Computed values

## tetragonal diplatinum silicide, ε_biax = +3.6% in the (110) plane
PBEsol results
lattice parameter a: 3.964 Å
lattice constant c: 6.165 Å
mass density: 14.36 g cm⁻³
average nearest-neighbor distance ⟨dNN⟩: 2.511 Å
shortest center-to-vertex distance in the Pt coordination polyhedron: 2.511 Å
longest Pt bond length in the first coordination shell: 3.083 Å
observed: unstrained Pt2Si (I4/mmm): density 16.268 g/cm³ (X-ray); unstrained Pt2Si (tetragonal, I4/mmm): a = 3.933, c = 5.91 Å

## VNbTa2Si4 (space group Pmmm, No. 47)
PET-OMAD-S (machine-learned potential) results
V/N: 14.8 A^3/atom

## SnCdNa2 (space group P63/mmc, No. 194)
PBEsol results
formation energy: -0.21 eV atom⁻¹

## Sn2ZrSiO8 (space group Cmm2, No. 35)
PBEsol results
formation energy: -2.37 eV atom⁻¹

## Ca3Zn4As4 (space group Immm), at 5 GPa
PBE results
electronic density of states near the Fermi level (within about 0.4 eV): 0.160 states/eV per atom

## MoTa3 (space group P2/m, No. 10), with the lattice vectors of W3Mo
rev-vdW-DF2 results
electronic density of states near the Fermi level (within about 0.2 eV): 0.955 states/eV per atom

## WTaC2 (space group C2/m, No. 12)
r²SCAN results
electronic density of states near the Fermi level (within about 0.2 eV): 0.325 states/eV per atom

## wurtzite beryllium oxide, ε_biax = +2.4% in the (10-10) plane
revPBE+D3(BJ) results
E_strain: 13.97 meV atom⁻¹
avg. in-plane stress (+ = tension): 11.35 GPa

## Na3SbO4 (sodium orthoantimonate) (space group P-43n, No. 218)
r²SCAN results
lattice parameter a: 6.194 Å
mass density: 3.560 g cm⁻³
average nearest-neighbor distance ⟨dNN⟩: 2.056 Å
shortest center-to-vertex distance in the Sb coordination polyhedron: 1.892 Å
longest Sb bond length in the first coordination shell: 1.892 Å

## Al4Cu3LiO8 (space group C2, No. 5)
r²SCAN results
remark: doubtful: it includes the strain energy of another functional's geometry
formation energy: -2.36 eV atom⁻¹

## NaBaZrBiO6 (space group P4/nmm)
PBE results
formation energy: -2.19 eV atom⁻¹

## ZrTi3O8 (space group P-4m2), -3% uniaxial strain along [001]
PBE results
average transverse strain: 0.908 %

## TiSnPb2O6 (space group Fm-3m, No. 225)
GW (G₀W₀@PBE) results
calculated minimum vertical band gap: 3.906 eV

## GaIn3AsSb3 (space group Cm, No. 8), uniaxial [100] strain of +0.75%
PBEsol results
longest In bond length in the first coordination shell: 2.837 Å
average transverse strain: -0.174 %

## tetragonal dimolybdenum nitride, ε_biax = +1.2% in the (001) plane
PBEsol results
strain along the (001) plane normal: -1.249 %

## θ-alumina, (001) biaxial strain, ε∥ = +2%, ε⊥ = 0
PBE results
average nearest-neighbor distance ⟨dNN⟩: 1.818 Å
shortest center-to-vertex distance in the O coordination polyhedron: 1.781 Å
longest O bond length in the first coordination shell: 2.059 Å

## Pb3CdSSe3 (space group R3m), -1% biaxial strain in the (0001) plane
PET-OMAD-S (machine-learned potential) results
E_strain: 1.015 meV atom⁻¹
avg. in-plane stress (+ = tension): -0.621 GPa

## NaCl-type scandium bismuthide
r2SCAN+SOC results
total density of states (TDOS) at EF: 0.186 states/eV per atom
⟨vF⟩: 6.154 10⁵ m/s

## ordered GaP0.25As0.75 (space group Pc, No. 7), ε_biax = +2% in the (010) plane
PBE0 results
calculated bandgap: 2.02 eV
observed: GaP0.25As0.75 (alloy, F-43m): band gap 1.72 eV (film, photoluminescence)

## Fe5Y (space group P6/mmm, No. 191)
PBEsol results
V/N: 13.4 A^3/atom
observed: volume 13.90 Å³/atom (diffraction)

## AsI3 (arsenic triiodide) (space group R-3, No. 148)
PBE+D3(BJ) results
remark: without LO-TO splitting
ω_max(Γ): 199 cm-1
observed: highest zone-centre phonon 216 cm⁻¹ (solid-state vibrational spectra)

## orthorhombic lanthanum indate (space group Pnma, No. 62), uniaxial [010] strain of +1.5%
PBE results
V/N: 14.6 A^3/atom
observed: unstrained LaInO3 (Pnma): volume 13.97 Å³/atom (295 K, diffraction)

## Ge9C (space group Cm), +1.5% biaxial strain in the (010) plane
PBEsol results
longest C bond length in the first coordination shell: 2.194 Å
strain along the (010) plane normal: -0.701 %

## Y5Ga2N7 (space group R3m)
PET-OMat-S (machine-learned potential) results
compression modulus: 112 GPa

## Pb3SSe2 (space group Immm, No. 71)
PET-MAD-S 1.6 (machine-learned potential) results
V/N: 28.6 A^3/atom

## Bi2SbTe3 (space group P-3m1)
PBEsol results
remark: without LO-TO splitting
ω_max(Γ): 110 cm-1

## CsMgF3 (cesium magnesium fluoride) (space group Pm-3m, No. 221)
GW (G₀W₀@LDA) results
calculated minimum vertical band gap: 10.41 eV

## Ag3Pt (space group Pm-3m, No. 221), ε_biax = +2.25% in the (001) plane
PBE results
remark: without LO-TO splitting
ω_max(Γ): 172 cm-1

## TaVSi2 (space group Pmmm, No. 47), P = 5 GPa
revPBE results
electronic density of states near the Fermi level (within about 0.2 eV): 0.565 states/eV per atom

## tetragonal barium titanate, ε_biax = +0.8% in the (110) plane
r²SCAN results
V/N: 13.1 A^3/atom
observed: unstrained BaTiO3 (P4mm): volume 12.86 Å³/atom (diffraction)

## Ni3Co3FeMn (space group P4mm, No. 99), uniaxial [110] strain of +2%
PBEsol results
calculated bandgap: 0.00 eV

## MoSnLi2O6 (space group R-3, No. 148)
SevenNet-0 (machine-learned potential) results
V/N: 11.0 A^3/atom